Computed values

## AgNi2VS4 (P-42m), -1.2% uniaxial strain along [110]
OFR2 results
density of states within about 0.2 eV of the Fermi level: 0.640 states/eV per atom
spin polarisation near the Fermi level: -78.66 %
largest spin moment on one atom: 0.635 μB

## rhombohedral LaNi2Ga (R-3m, #166)
PBEsol results
resistivity times mean free path, ρλ (mean over directions): 11.02 10⁻¹⁶ Ω m²
resistivity times mean free path, ρλ (in the basal plane): 9.526 10⁻¹⁶ Ω m²
resistivity times mean free path, ρλ (along c): 16.03 10⁻¹⁶ Ω m²
Poisson's ratio (Hill average): 0.335
longitudinal speed of sound in a polycrystal: 4.260 km/s
transverse speed of sound in a polycrystal: 2.122 km/s

## orthorhombic MoW3 (Immm, #71), under biaxial strain of -1% in the (010) plane
HSE06 results
density of states within about 0.2 eV of the Fermi level: 0.345 states/eV per atom
mean Fermi velocity: 8.730 10⁵ m/s
energy relative to the unstrained cell: 5.638 meV/atom
mean in-plane stress, positive in tension: -6.000 GPa

## tetragonal PbO2 (I4/m, #87)
DSH results
calculated band gap: 2.3 eV
expt.: PbO2 (β, P42/mnm): optical gap = 1.7 eV

## alpha-Ga4GeO8 (C2/m, #12)
r²SCAN+rVV10 results
volume: 11 Å³ per atom
expt.: volume = 10.84 Å³/atom (diffraction)

## HfPt3B (Pm-3m)
HSE06 results
remark: without LO-TO splitting
highest zone-center phonon: 493 cm⁻¹

## hexagonal LaPt3Al2 (P6/mmm, #191)
SG4 results
remark: without LO-TO splitting
highest zone-center phonon: 382 cm⁻¹

## hexagonal Mo4AlGeC2 (P-6m2, #187)
PET-MAD-S 1.6 (machine-learned potential) results
bulk modulus: 171 GPa

## orthorhombic Mg4SeTe3 (Cmmm, #65)
r2SCAN results
remark: without LO-TO splitting
highest zone-center phonon: 309 cm⁻¹

## monoclinic Zr2BiAsSe2 (Cm, #8)
r2SCAN results
volume: 23 Å³ per atom

## Ti2TaVGe2 (P-4m2)
PET-MAD-S 1.6 (machine-learned potential) results
volume: 16 Å³ per atom

## orthorhombic PtCu (Pmmn, #59)
r2SCAN results
density of states within about 0.2 eV of the Fermi level: 0.832 states/eV per atom
mean Fermi velocity: 3.626 10⁵ m/s
shear modulus (Hill average): 52.75 GPa
Young's modulus (Hill average): 146.2 GPa
Poisson's ratio (Hill average): 0.386
longitudinal speed of sound in a polycrystal: 4.239 km/s

## rhombohedral CdTl4P4S (R3m, #160)
PBE0 results
calculated band gap: 0.5 eV

## CrTiSi3C5 (P3m1), +0.5% biaxial strain in the (0001) plane
HSE06 results
volume: 11 Å³ per atom

## trigonal Ti6O (P-31m, #162), +3.6% axial strain along [0001] at fixed cross-section
r²SCAN+rVV10 results
density of states within about 0.2 eV of the Fermi level: 0.764 states/eV per atom
energy relative to the unstrained cell: 16.70 meV/atom
uniaxial stress, positive in tension: 9.418 GPa

## rhombohedral IrRh (R-3m, #166)
LDA results
resistivity times mean free path, ρλ (in the basal plane): 3.453 10⁻¹⁶ Ω m²
resistivity times mean free path, ρλ (along c): 3.777 10⁻¹⁶ Ω m²